First-principles data

Task: estimate the HSE06+D3(BJ) result for Hf2Zr2S3Se5 (P3m1) (+1.5% biaxial strain in the (0001) plane).
Answer: volume 23.3 Å³ per atom

Q: What does vdW-DF3-opt2 give for LaRuSi (P4/nmm)?
A: The volume is 21.1 Å³ per atom.
Experiment gives LaRuSi (P4/nmm) a volume of 20.92 Å³/atom (diffraction).

Q: What does r²SCAN give for Ca₆S₅Se (C2/m)?
A: The volume is 23.6 Å³ per atom.

Task: estimate the HSE06 result for Y₃ZnAlIn (I4/mmm).
Answer: volume 24.3 Å³ per atom

Task: estimate the r²SCAN result for SrZr₂Pt₂ (I4/mmm).
Answer: volume 23.8 Å³ per atom

Q: What does rev-vdW-DF2 give for 4H-SnS₂ (P6₃mc)?
A: The volume is 23.1 Å³ per atom.

Q: What does HSE06 give for Bi₂O₂Se (I4/mmm)?
A: The volume is 18.4 Å³ per atom.
Experiment gives Bi2O2Se (I4/mmm) a volume of 18.49 Å³/atom (diffraction).

Task: estimate the MS0 result for Mg₂SiO₄ (Cmc2₁).
Answer: volume 8.7 Å³ per atom
As measured, Mg2SiO4 (Pnma) has a volume of 10.37 Å³/atom (298 K, diffraction).

Q: What does BLYP give for CaAg₂Sn₃ (P6/mmm)?
A: The volume is 28.9 Å³ per atom.

Q: What does r²SCAN give for YAg2GaS4 (I-4)?
A: The volume is 24.1 Å³ per atom.

Q: What does PBEsol give for Ba2SrMg2Bi4 (C2/m)?
A: The volume is 34.4 Å³ per atom.

Task: estimate the PBEsol result for ScTa₂Fe₃ (P4/mmm).
Answer: volume 14.0 Å³ per atom

Task: estimate the r²SCAN result for ordered PbSe₀.₅Te₀.₅ (R3m).
Answer: volume 41.9 Å³ per atom

Task: estimate the r²SCAN result for V₄ZnC₂S (P6̄m2).
Answer: volume 11.5 Å³ per atom

Task: estimate the r²SCAN+rVV10 result for GaSbSSe₂ (P3m1).
Answer: volume 23.5 Å³ per atom

Task: estimate the r²SCAN result for Pb₃Be₂S₅ (R3̄m).
Answer: volume 20.3 Å³ per atom